{"compound": "BaZn2Al5", "space_group": "#71", "method": "DFT (r2SCAN)", "average volume per atom [Å³/atom]": 19.9}
{"compound": "scheelite-type CaMoO4", "space_group": "#88", "method": "r²SCANh", "average volume per atom [Å³/atom]": 12.9, "expt.": "volume 12.99 Å³/atom (298 K, diffraction)"}
{"compound": "CuCdAlTe3", "space_group": "#8", "method": "r²SCAN+rVV10", "average volume per atom [Å³/atom]": 29.4}
{"compound": "AlSb", "space_group": "F-43m", "method": "r²SCAN+rVV10", "average volume per atom [Å³/atom]": 29.2, "expt.": "volume 28.86 Å³/atom (diffraction)"}
{"compound": "CaPd3Sb2", "space_group": "#12", "method": "DFT (r2SCAN)", "average volume per atom [Å³/atom]": 20.7}
{"compound": "Sm3AlO6", "space_group": "R-3", "method": "DFT (r2SCAN)", "average volume per atom [Å³/atom]": 14.0}
{"compound": "CeAuGe", "space_group": "P63mc", "method": "DFT (r2SCAN)", "average volume per atom [Å³/atom]": 23.2, "expt.": "volume 22.79 Å³/atom (diffraction)"}
{"compound": "Ba16YZr7O32", "space_group": "#123", "method": "r²SCAN0", "average volume per atom [Å³/atom]": 16.9}
{"compound": "AlGeSe3", "space_group": "#148", "method": "r²SCAN+rVV10", "average volume per atom [Å³/atom]": 23.2}
{"compound": "Lu2ZrO5", "space_group": "P1", "method": "DFT (r2SCAN)", "average volume per atom [Å³/atom]": 13.0}
{"compound": "K3BP2", "space_group": "#15", "method": "r²SCAN+rVV10", "average volume per atom [Å³/atom]": 28.3, "expt.": "volume 29.20 Å³/atom (diffraction)"}
{"compound": "MnSiO3", "space_group": "#15", "method": "r²SCAN+U+rVV10", "average volume per atom [Å³/atom]": 11.4, "expt.": "MnSiO3 (P-1): volume 11.60 Å³/atom (diffraction)"}